First-principles data

Formula  Symmetry  Method  V/N [Å³ per atom]  experiment
Ba2Zr6BCl17  I4/m  r2SCAN+rVV10  24.7  volume 25.01 Å³/atom (diffraction)
LaMgGa  P-62m  DFT-r2SCAN  25.6  volume 25.56 Å³/atom (diffraction)
Mg5SeS4  R-3m  DFT-r2SCAN  18.2  -
Ag2AuBr6  P-1  r2SCAN+rVV10  29.4  -
CaRuO4  Pbcn  DFT-r2SCAN  13.2  -
Mg3Au6Cd  P21/m  DFT-r2SCAN  17.7  -
Ba3Sn4Bi  I4/mcm  r2SCAN+rVV10  35.4  -
HfCrCo  Amm2  DFT-r2SCAN  14.6  -